First-principles data

K2O2 (Cmce)
functional: PET-MAD (a learned potential that was trained on r2SCAN), at its own relaxed structure and not DFT's
ΔE_f: -1.19 eV/atom
measured: formation enthalpy = -495.8 kJ/mol, or -1.285 eV/atom (298 K)

sanbornite (barium disilicate)
functional: revPBE+D3
ΔE_f: -2.89 eV/atom
measured: formation enthalpy = -2553.1 kJ/mol (298 K)

lithium azide (#12)
functional: r2SCAN+D4
lattice parameter a: 5.508 Å
lattice parameter b: 3.278 Å
c-axis length: 4.826 Å
beta: 104.76 degrees
measured: a = 5.627, b = 3.319, c = 4.979 Å (on the paper's own axes)

C15 NdPt2
functional: PBE+D3
cell volume per atom: 19.2 A^3/atom
measured: volume = 18.98 Å³/atom (diffraction)

titanite-type CaSi2O5 (#15)
functional: SCAN
lattice parameter a: 6.339 Å
lattice parameter b: 8.380 Å
c-axis length: 6.545 Å
beta: 113.29 degrees
measured: a = 6.342 Å (single crystal, single-crystal X-ray diffraction at room pressure, on the paper's own axes)

fcc calcium
functional: DFT (r2SCAN)
aggregate shear modulus: 9.09 GPa
polycrystalline Young's modulus E: 23.3 GPa
polycrystalline Poisson's ratio ν: 0.282
elastic modulus C11: 22.6 GPa
elastic modulus C12: 15.4 GPa
elastic modulus C13: 15.4 GPa
measured: shear modulus = 7.9 GPa, Young's modulus = 21 GPa (fcc), Poisson's ratio = 0.305 (fcc (A1), 348 K), C11 = 27.8 GPa (inelastic neutron scattering), C12 = 16 GPa (single crystal)

manganese sulfate (#63)
functional: DFT (PBE)
calculated band gap: 2.40 eV

M-type hexaferrite SrFe12O19
functional: RPBE
lattice parameter a: 5.933 Å
c-axis length: 23.461 Å
measured: a = 5.87, c = 23.1 Å (magnetoplumbite)